| Formula | Symmetry | Case | experimental value | Method | Volume [Å^3/atom] |
|---|---|---|---|---|---|
| cesium monoxide (Cs2O) | R-3m | (0001) in-plane biaxial strain of -2% | unstrained Cs2O (R-3m): volume 33.10 Å³/atom (diffraction) | DFT (PBE) | 38.2 |
| InGa2P2As | Imm2 | - | - | PET-MAD-S 1.6 (machine-learned potential) | 22.8 |